formula	space group	case	experimental value	method	result
NaLaTe2	R-3m	-	-	DFT-LDA	hole effective mass m_h* harmonically averaged over directions 0.670 mₑ
rhombohedral AgLaTe2	R-3m	-	-	r²SCAN	hole effective mass m_h* harmonically averaged over directions 0.530 mₑ
Ti2Ru3IrAl2	I-4m2	-	-	vdW-DF3-opt1	ΔH_f -0.86 eV/atom
NiAs-type SnCu	-	-1% biaxial strain in the (0001) plane	-	r²SCAN	electronic DOS in a window of about ±0.2 eV centered on the Fermi energy 0.315 states/eV per atom; ⟨v_F⟩ 11.87 10⁵ m/s; strain energy 1.997 meV/atom; average in-plane stress (σ_xx + σ_yy)/2 (tensile > 0) -1.698 GPa
orthorhombic Ta2O5	Cmmm	at 1.5 GPa	-	GGA-PBEsol	K_0 237 GPa
trigonal Zr3SSe5	P3m1	at 1 GPa	-	r²SCAN+D3(BJ)	lowest q = 0 optical phonon frequency ν_opt (minus sign if imaginary) 25.05 cm^-1
monoclinic In3BN2P2	Pm	-	-	HSE	calculated electronic band gap 0.00 eV
tetragonal LaAuZn2Ge	I4mm	-	-	WC	electronic DOS in a window of about ±0.2 eV centered on the Fermi energy 0.416 states/eV per atom
tetragonal YTi2Ru3	P4/mmm	-	-	DFT-LDA	cell volume per atom 15.3 Å3/atom
GaAl2As2Bi	Cm	-	-	HSE	calculated lowest direct band-gap energy E_dir 0.854 eV
D019 MoCo3	P63/mmc	-	formation enthalpy = -21.2 kJ/mol, or -0.05493 eV/atom (298 K, solid-electrolyte emf data)	PET-OMat-S (machine-learned potential)	ΔH_f -0.07 eV/atom
chalcopyrite CuBSe2	I-42d	+1% biaxial strain in the (001) plane	-	r²SCAN	lattice constant a 5.339 angstrom; unit-cell parameter c 9.569 angstrom; mass per unit volume 5.656 g cm⁻³; average nearest-neighbor distance 2.169 angstrom; shortest center-to-vertex distance in the B coordination polyhedron 2.094 angstrom; longest center-to-vertex distance in the B coordination polyhedron 2.094 angstrom